First-principles data

Task: estimate the DFT (PBE) result for tetragonal TaOs (space group P4/mmm).
Answer: formation energy -0.2 eV/atom

Task: estimate the DFT (PBE) result for orthorhombic Pd3P (space group Pnma).
Answer: formation energy -0.5 eV/atom

Task: estimate the DFT (r2SCAN) result for hexagonal RbTaTe3 (space group P63/mmc).
Answer: formation energy -0.7 eV/atom

Task: estimate the r²SCAN+U result for Mg3Co2Fe2O8 (space group C2/m).
Answer: formation energy -2.0 eV/atom

Task: estimate the r²SCAN+U result for triclinic LiV(PO4)F2 (space group P-1).
Answer: formation energy -2.7 eV/atom

Task: estimate the r²SCAN+rVV10 result for cubic Cs2TlScBr6 (space group Fm-3m).
Answer: formation energy -1.8 eV/atom

Task: estimate the DFT (r2SCAN) result for tetragonal FeO(OH) (space group I41md).
Answer: formation energy -1.3 eV/atom
In the lab, FeO(OH) (Pnma) shows a formation enthalpy of -560.8 kJ/mol (powder, 298.15 K, acid-solution calorimetry).

Task: estimate the DFT (r2SCAN) result for tetragonal LaFeNiAs2 (space group I-4m2).
Answer: formation energy -0.8 eV/atom